| Formula | Symmetry | Case | Method | Remark | Calculated electronic band gap [eV] | experiment |
|---|---|---|---|---|---|---|
| LaCu2In | - | (110) film, about 7 Å thick, with Au for the outermost In | r²SCAN | - | 0.00 | - |
| HfVO4 | Pmc21 | - | PBEsol | - | 0.00 | - |
| (010) beta-Ga$_2$Se$_3$ surface | Cc | 11.7 Å film | GLLB-SC | - | 2.60 | bulk Ga2Se3 (β, Cc): band gap 1.98 eV (300 K, indirect, optical absorption) |
| orthorhombic GeSe | - | nanosheet, 1 layer | HSE06@PBE | - | 1.62 | GeSe (Pnma): band gap 1.26 eV (nanostructure, 4 layers, diffuse reflectance) |
| Al$_2$GaInO$_6$ | R3 | - | HSE06@PBE | - | 4.90 | - |
| NiS | - | sheet | r²SCAN | - | 0.00 | - |
| anti-PbCl2-type Cs$_2$Se | - | - | LDA | - | 1.63 | - |
| MoP | P6$_3$/mmc | - | LDA | - | 0.00 | MoP (P-6m2): band gap 0 eV (a metal, no gap) |
| MgO$_2$Zn | P4/mmm | - | PBE+D3(BJ) | - | 1.53 | MgO2Zn (alloy, P63mc): band gap 4.5 eV (film) |
| Al3In5Ga2As10 | Pm | - | PBEsol | doubtful: the gap is so narrow that the bands may be crossed or inverted | 0.12 | - |
| FeRuV$_2$ | P4/mmm | - | PBEsol | - | 0.00 | - |
| CdTeMoO6 | P-421m | - | HSE06@PBE | - | 4.54 | band gap 3.59 eV (tetragonal) |
| Al3PAs2 | Cc | (010) surface, 17.9 Å film | PBE | - | 0.96 | - |
| In3NAs2 | I-4m2 | (100) surface, 8.1 Å film | PBE | - | 0.00 | - |
| (10-10) wurtzite GaSb surface | - | 7.5 Å film | HSE06@PBE | - | 1.06 | GaSb (P63mc): band gap 0.84 eV (nanostructure, monochromated valence EELS onset) |
| (010) GeN$_2$Zn surface | P2$_1$/c | 15.9 Å film | HSE06@PBE | - | 2.92 | bulk GeN2Zn (Pna21): band gap 3.2 eV |